tetragonal SrNiIrSn₂ in #129 by PBEsol => formation energy -0.45 eV atom⁻¹
Co2NiPt2 in R3m by PBEsol+DMFT => calculated electronic band gap 0.00 eV
MgHf3C in Pm-3m by r2SCAN => formation energy -0.40 eV atom⁻¹
tetragonal La₈As₄Sb₃P in #139, +3% uniaxial strain parallel to [001] by PBEsol => average volume per atom 30.9 Å3/atom
monoclinic Mg₂Ta₃O₈ in #12, keeping the Mg₂V₃O₈ lattice by HSE06 (remark: doubtful: a missing or small moment may come from starting with too little spin, or none) => calculated electronic band gap 0.00 eV
wurtzite mercury(II) telluride in #186 by Stillinger-Weber (force field) => average volume per atom 33.7 Å3/atom; vs lab value: HgTe (F-43m): volume = 33.50 Å³/atom (diffraction)
Lu6PdIn2 in P-62m by PBEsol => formation energy -0.42 eV atom⁻¹
tetragonal Sr₄SbAsBr₂ in #119 by PBEsol => average volume per atom 33.4 Å3/atom
3R-tantalum carbosulfide in #166, (0001) plane strained biaxially by +1% by LDA => calculated electronic band gap 0.00 eV
MgYPd in P-62m by MS1 => average volume per atom 21.7 Å3/atom
monoclinic FePt₂Co₆ in #12 by PBEsol => average volume per atom 11.7 Å3/atom
tetragonal Li₄MnPd₅ in #123 by r2SCAN (remark: not the ground state; doubtful: two programs disagree under PBEsol) => magnetic moment per atom 0.46 μB/atom
NbRu2RhAl2 in P4mm by PBEsol => average volume per atom 14.0 Å3/atom
orthorhombic lanthanum copper oxide, +3% (001) biaxial strain, out-of-plane dimension fixed by r2SCAN => calculated electronic band gap 0.00 eV
monoclinic C₆F₄I₂ in #14, (001) plane strained biaxially by -2% by r²SCAN+rVV10+SOC (remark: doubtful) => reciprocal of the direction-averaged inverse hole effective mass 1.844 m_e
orthorhombic ZrTi₂N in #65 by PET-OMAD-S (machine-learned potential) (remark: without LO-TO splitting) => ω_max(Γ) 602 cm^-1